First-principles data

r2SCAN+rVV10 gives Ag2 Cd1 S2 Se2 Sn1 (Fmm2) a shear elastic modulus of 12.2 GPa, a Young's modulus E of 34.2 GPa, a Poisson ratio (ν) of 0.40, a mass per unit volume of 5.38 g/cm³, a hydrostatic bulk modulus of 56.5 GPa and an AU of 1.2.
r2SCAN predicts that Al1 Co1 Mn1 Ru1 (F-43m) has a shear elastic modulus of 113 GPa, a Young's modulus E of 280 GPa, a Poisson ratio (ν) of 0.24, a mass per unit volume of 7.97 g/cm³, a hydrostatic bulk modulus of 181 GPa and an AU of 0.64.
r2SCAN gives Al4 Ir5 W1 (P4/mmm) a shear elastic modulus of 150 GPa, a Young's modulus E of 379 GPa, a Poisson ratio (ν) of 0.27, a mass per unit volume of 15.2 g/cm³, a hydrostatic bulk modulus of 272 GPa and an AU of 0.32.
r2SCAN+U predicts that Ba1 C1 F2 Mn1 O3 (P63/m) has a shear elastic modulus of 32.9 GPa, a Young's modulus E of 84.8 GPa, a Poisson ratio (ν) of 0.29, a mass per unit volume of 4.67 g/cm³, a hydrostatic bulk modulus of 63.7 GPa and an AU of 0.19.
r2SCAN+rVV10 gives In1 N2 Sn1 Sr4 (Amm2) a shear elastic modulus of 28.7 GPa, a Young's modulus E of 71.0 GPa, a Poisson ratio (ν) of 0.24, a mass per unit volume of 5.02 g/cm³, a hydrostatic bulk modulus of 44.8 GPa and an AU of 0.23.
r2SCAN predicts that Al4 Ir3 Pt1 (P4/mmm) has a shear elastic modulus of 105 GPa, a Young's modulus E of 275 GPa, a Poisson ratio (ν) of 0.31, a mass per unit volume of 13.3 g/cm³, a hydrostatic bulk modulus of 234 GPa and an AU of 0.76.
r2SCAN predicts that pseudowollastonite-type strontium metasilicate has a shear elastic modulus of 44.5 GPa, a Young's modulus E of 113 GPa, a Poisson ratio (ν) of 0.27, a mass per unit volume of 3.65 g/cm³, a hydrostatic bulk modulus of 78.2 GPa and an AU of 0.39. Measurements on it find a density of 3.65 g/cm³ (monoclinic). Measurements on SrSiO3 (Pm-3m) find a bulk modulus of 211 GPa (diamond-anvil cell P-V data).
r2SCAN gives Al4 Cu3 Ga1 La2 (P-4m2) a shear elastic modulus of 48.9 GPa, a Young's modulus E of 124 GPa, a Poisson ratio (ν) of 0.27, a mass per unit volume of 5.64 g/cm³, a hydrostatic bulk modulus of 88.0 GPa and an AU of 0.35.
r2SCAN predicts that Ag2 S4 Sn1 Sr1 (I222) has a shear elastic modulus of 15.3 GPa, a Young's modulus E of 40.8 GPa, a Poisson ratio (ν) of 0.34, a mass per unit volume of 4.75 g/cm³, a hydrostatic bulk modulus of 39.1 GPa and an AU of 0.62.
r2SCAN+rVV10 predicts that ScGeTe4 (Cmc21) has a shear elastic modulus of 15.3 GPa, a Young's modulus E of 38.4 GPa, a Poisson ratio (ν) of 0.26, a mass per unit volume of 5.85 g/cm³, a hydrostatic bulk modulus of 25.0 GPa and an AU of 0.93.
r2SCAN predicts that C2 Ni1 Tb1 (Amm2) has a shear elastic modulus of 105 GPa, a Young's modulus E of 261 GPa, a Poisson ratio (ν) of 0.24, a mass per unit volume of 8.24 g/cm³, a hydrostatic bulk modulus of 161 GPa and an AU of 0.36.
r2SCAN gives BaMg2Ag4 (I4/mmm) a shear elastic modulus of 20.9 GPa, a Young's modulus E of 55.4 GPa, a Poisson ratio (ν) of 0.32, a mass per unit volume of 6.53 g/cm³, a hydrostatic bulk modulus of 52.2 GPa and an AU of 0.42.
r2SCAN gives B1 C1 La1 Ni1 (P4/nmm) a shear elastic modulus of 65.6 GPa, a Young's modulus E of 170 GPa, a Poisson ratio (ν) of 0.30, a mass per unit volume of 6.60 g/cm³, a hydrostatic bulk modulus of 141 GPa and an AU of 0.27.
r2SCAN gives Hf2 Mg3 Ni2 (Cmmm) a shear elastic modulus of 42.6 GPa, a Young's modulus E of 107 GPa, a Poisson ratio (ν) of 0.25, a mass per unit volume of 6.91 g/cm³, a hydrostatic bulk modulus of 68.3 GPa and an AU of 1.7.
r2SCAN gives CuWO4 (copper tungstate) (P21/c) a shear elastic modulus of 89.2 GPa, a Young's modulus E of 231 GPa, a Poisson ratio (ν) of 0.30, a mass per unit volume of 7.86 g/cm³, a hydrostatic bulk modulus of 186 GPa and an AU of 1.8. In experiments on CuWO4 (P-1), the density is 7.5 g/cm³ (298 K). In experiments on CuWO4 (triclinic cuproscheelite, P-1), the bulk modulus is 139 GPa (high-pressure powder x-ray diffraction).
r2SCAN predicts that Ag1 B1 Hg2 S4 (Pmn21) has a shear elastic modulus of 21.5 GPa, a Young's modulus E of 58.3 GPa, a Poisson ratio (ν) of 0.36, a mass per unit volume of 6.46 g/cm³, a hydrostatic bulk modulus of 67.0 GPa and an AU of 0.18.